First-principles data

1. Zn<sub>2</sub>In<sub>2</sub>S<sub>5</sub> (space group R3m): B3LYP energy of formation -0.8 eV/atom
2. hexagonal La<sub>2</sub>O<sub>2</sub>S, on the r2SCAN structure: an optimally tuned hybrid with spin-orbit coupling calculated least direct gap 5.10 eV
3. orthorhombic Sb<sub>2</sub>Se<sub>3</sub> (space group Pnma): RPBE (remark: it relaxed far from the starting structure; of the electrons alone, at long wavelengths) refractive index 3.02, birefringence 1.74; vs experimental value: refractive index 5.132 (at 633 nm, crystalline state, ellipsometry)
4. 7M weberite Ca<sub>2</sub>Ta<sub>2</sub>O<sub>7</sub>: HSE06+D3 calculated least direct gap 5.12 eV
5. CaV<sub>2</sub>O<sub>6</sub> (space group C2/m): RPBE (remark: it relaxed far from the starting structure) lattice constant a 11.043 Å, lattice constant b 3.687 Å, lattice constant c 7.310 Å, cell angle β 100.03 degrees; vs experimental value: a = 10.049, b = 3.671, c = 7.033 Å (powder XRD, on the paper's own axes)
6. L21 Pd<sub>2</sub>ZrAl: r²SCAN energy of formation -0.8 eV/atom
7. NaFeO2 (space group Pna21): MS2 spin moment of Fe 3.45 μB; vs experimental value: ordered moment 4.2 μB (β, for Fe, 290 K)
8. pyrochlore Sn<sub>2</sub>Ta<sub>2</sub>O<sub>7</sub>, on the r2SCAN structure: PBE0 calculated band gap 3.0 eV
9. monazite-type LaVO<sub>4</sub>: revPBE+D3 volume 14 Å³/atom; vs experimental value: volume 13.91 Å³/atom (diffraction)
10. RbAuI<sub>3</sub> (space group C2/m), on the r2SCAN+rVV10 structure: HISS calculated least direct gap 1.09 eV
11. Re2O7 (space group P212121): revTPSS (remark: it relaxed far from the starting structure) lattice constant a 5.556 Å, lattice constant b 13.077 Å, lattice constant c 17.575 Å; vs experimental value: a = 5.448, b = 12.508, c = 15.196 Å (diffraction, on the paper's own axes)
12. monoclinic Ga2S3 (space group Cc): r²SCANh calculated band gap 3.0 eV; vs experimental value: band gap 3.2 eV